Calculations on orthorhombic Ta<sub>2</sub>N<sub>3</sub> [Cmcm, #63] with r2SCAN yield a theoretical band gap of 0.00 eV.

Calculations on AcGaAs2 [Pnma] with HSE06 yield a theoretical band gap of 1.00 eV.

As measured, LiNbO3 (R3c) has a volume of 10.62 Å³/atom (diffraction). With r2SCAN, we obtain for rhombohedral lithium metaniobate [R3c, #161] an atomic volume of 10.6 Å3/atom.

Calculations on the (132) surface of NbW3Mo2 [Imma] with r2SCAN yield a work function Φ of 4.64 eV.

With a fit to the RPA's screening (on r²SCAN's bands), we obtain for orthorhombic ordered LiCaSb<sub>0.75</sub>As<sub>0.25</sub> [Pmn2<sub>1</sub>, #31] a screening parameter μ of 1.16 Å⁻¹.

Calculations on trigonal TlAu<sub>18</sub>Al<sub>17</sub>S<sub>36</sub> [P-3m1, #164] with B3LYP yield a theoretical band gap of 2.55 eV.

Calculations on orthorhombic Ti<sub>3</sub>TaO<sub>3</sub>N [Amm2, #38] with r2SCAN yield an atomic volume of 10.5 Å3/atom.

With r2SCAN, we obtain for cubic Sc<sub>3</sub>GeN [Pm-3m, #221] a formation energy from the elements of -1.28 eV per atom.

Calculations on orthorhombic KVO<sub>3</sub> (potassium vanadium trioxide) [Pbcm, #57] with r²SCAN+U+rVV10 yield a magnetic moment of 0.00 Bohr magnetons per atom.

Calculations on InGaO2 [R-3m] with r2SCAN yield a crystallographic density D<sub>x</sub> of 7.10 g/cm^3, an energy above the convex hull of competing phases of 46 meV per atom, a cohesive energy of 4.34 eV per atom and an electronic density of states at the Fermi level N(E<sub>F</sub>) of 0.02 per eV per atom.

Calculations on rhombohedral ordered Mg<sub>0.5</sub>Cd<sub>0.5</sub>S [R32, #155] with HSE06 yield a theoretical minimum direct band gap of 3.09 eV and a theoretical band-gap energy (incl. SOC) of 3.08 eV.

With r2SCAN, we obtain for orthorhombic Ti<sub>4</sub>VC<sub>2</sub>N<sub>3</sub> [Immm, #71] a formation energy from the elements of -1.48 eV per atom.

With r2SCAN, we obtain for orthorhombic Ba<sub>3</sub>AgCdS<sub>3</sub>F<sub>3</sub> [Pmm2, #25] a K<sub>0</sub> of 55 GPa.

With r2SCAN, we obtain for tetragonal Li<sub>2</sub>SrRuSi [P4/nmm, #129] a modulus of rigidity of 20 GPa and a Young's modulus of 49 GPa.

Calculations on the (110) surface of Ti2Ni3Sb3 [Imm2] (no spin) with r2SCAN yield a specific surface energy of 1.44 J/m².

Calculations on W2B3 [Cmcm] with r2SCAN yield a magnetic moment of 0.00 Bohr magnetons per atom.

Calculations on the (101) orthorhombic ZrNiGe surface [Pnma, #62] (nonmagnetic calculation) with r²SCAN+rVV10 yield a work function Φ of 3.58 eV.

Calculations on Sn11SiO24 [Cmmm] with HSE06 yield a formation energy from the elements of -1.73 eV per atom.

As measured, LiVO3 (C2/c) has a band gap of 3.1 eV (powder, 295 K, diffuse reflectance). Calculations on monoclinic LiVO<sub>3</sub> (lithium metavanadate) [P2<sub>1</sub>/c, #14] with r²SCAN+U yield a theoretical minimum direct band gap of 3.48 eV.

Calculations on CsAg2VSeS3 [Ama2] with r²SCAN+rVV10 yield a crystallographic density D<sub>x</sub> of 4.41 g/cm^3, an energy above the convex hull of competing phases of 26 meV per atom and a cohesive energy of 3.79 eV per atom.

Calculations on tetragonal Ru<sub>2</sub>PtZn<sub>2</sub>Ga<sub>4</sub> [I4/mmm, #139] with r2SCAN yield a formation energy from the elements of -0.35 eV per atom.

With r2SCAN, we obtain for the (111) baddeleyite-type hafnium(IV) oxide surface a specific surface energy of 1.47 J/m².

Calculations on monoclinic CsGe<sub>3</sub>P<sub>3</sub> [C2/m, #12] with r²SCAN+rVV10 yield a magnetic moment of 0.00 Bohr magnetons per atom.

Calculations on the (0001) trigonal TiRu<sub>4</sub>Ga<sub>5</sub> surface [P-3m1, #164] with RPBE yield an energy of hydrogen adsorption with the revised Perdew–Burke–Ernzerhof (RPBE) functional of -0.52 eV.

With r2SCAN, we obtain for cubic Os<sub>2</sub>TaIn [Fm-3m, #225] a K<sub>0</sub> of 270 GPa.

With optB88-vdW, we obtain for rhombohedral Li<sub>14</sub>Pt<sub>5</sub>B<sub>10</sub>C<sub>10</sub> [R-3m, #166] an atomic volume of 9.3 Å3/atom.

With r2SCAN, we obtain for trigonal Y<sub>6</sub>O<sub>6</sub>(CN<sub>2</sub>)<sub>2</sub>Se [P-3m1, #164] an atomic volume of 14.8 Å3/atom.

Calculations on HfNb3N6 [P21/m] with r2SCAN yield a crystallographic density D<sub>x</sub> of 8.78 g/cm^3, a cohesive energy of 6.67 eV per atom and an electronic density of states at the Fermi level N(E<sub>F</sub>) of 0.166 per eV per atom.

With r2SCAN, we obtain for triclinic GdYGa<sub>18</sub>B<sub>4</sub>N<sub>24</sub> [P1, #1] (remark: the magnetic order is undecided) a largest atomic magnetic moment of 6.80 Bohr magnetons, a volume magnetization μ<sub>0M</sub> of 0.16 T and a lowest energy among non-FM spin configurations, referenced to FM of 0.0 meV per magnetic atom.

Calculations on MnP-type zirconium monotelluride with r2SCAN yield a formation energy from the elements of -1.01 eV per atom.

Calculations on monoclinic Li<sub>9</sub>Mg<sub>6</sub>AlO<sub>12</sub> [P2/m, #10] with r2SCAN yield an atomic volume of 8.4 Å3/atom.

Calculations on tetragonal Ti<sub>4</sub>NbN<sub>5</sub> [I4/m, #87] with r2SCAN yield an atomic volume of 9.8 Å3/atom.